First-principles data

Formula & Symmetry & Case & Functional & Remark & Result & observed \\
\hline
CuGaPCl & R3m & (11-20) surface, 7.7 Å film & HSE & - & ionization energy 6.19 eV & - \\
Ta6CN2 & P-31m & neutral N vacancy (V_N), 27-atom cell, from the pure elements & GGA-PBEsol & doubtful: it includes the strain energy of another functional's geometry & formation energy 4.32 eV & - \\
B1 LiCl(001) surface & - & 7.7 Å film & r²SCAN+D3(BJ) & - & surface energy 0.32 J/m² & - \\
cubic perovskite RbZnF3 & Pm-3m & - & r²SCAN+D3(BJ) & - & calculated band gap 4.62 eV & - \\
CdZnO2 & Pmn21 & (100) surface, 8.5 Å film & GGA-PBEsol & - & mean distance to the nearest neighbour 1.979 Å; distance between the film's outermost nuclei 7.116 Å; shortest distance between two atoms 1.876 Å & - \\
Heusler MnNi2Ge & Fm-3m & (110) surface, 4.1 Å film & LDA & - & density of states within about 0.2 eV of the Fermi level 0.683 states/eV per atom; spin polarisation near the Fermi level -6.07 %; largest spin moment on one atom 4.242 μB & - \\
ordered InTe0.5Se0.25S0.25 & Cm & - & LDA & doubtful: the gap is so narrow that the bands may be crossed or inverted & calculated band gap 0.14 eV & - \\
CdHg4ZnSe3Te3 & Cm & - & SevenNet-l3i5 (machine-learned potential) & - & shear modulus (Hill average) 11.80 GPa; Young's modulus (Hill average) 32.05 GPa; highest zone-centre vibration of the computed cell 176.1 cm⁻¹; energy of mixing from Cd5ZnSe3Te3 and Hg5ZnSe3Te3 in the Cm structure -2.180 meV/atom; Poisson's ratio (Hill average) 0.358; longitudinal speed of sound in a polycrystal 2.796 km/s & - \\
CsCl-type FeAl(110) surface & - & 6.2 Å film & GGA-PBEsol & - & work function 4.83 eV & - \\
ordered BiBrCl0.5I1.5 & - & atomically thin sheet & GGA-PBE & - & energy of mixing from Bi2Br3I3 and Bi2Cl3I3 as such sheets -0.007 meV/atom & - \\
NiCu2Li & P4/mmm & Mg-on-Li substitution (Mg_Li), 1 in 8 & r²SCAN+rVV10 & - & density of states within about 0.4 eV of the Fermi level 0.437 states/eV per atom & - \\
NiGa2Se4 & I-42m & (101) surface, 9.8 Å film & GGA-PBE & - & surface energy 0.38 J/m² & - \\
sapphire (Al2O3) & - & - & GGA-PBE & - & lattice constant a 4.817 Å; lattice constant c 13.14 Å & a = 4.75, c = 12.96 Å (corundum) \\
zircon-type BTaO4 & - & - & r²SCAN & - & volume 8.8 Å³ per atom & volume 8.82 Å³/atom (diffraction) \\
Ca3LaIn4 & I-4m2 & - & PET-OMat-S (machine-learned potential) & - & volume 29.5 Å³ per atom & - \\
ordered Mg0.4Zn0.6O & R3m & N-on-O substitution (N_O) (site 4 of 5), 20% N & PBE+D3(BJ) & - & calculated gap between filled and empty levels 0.000 eV & - \\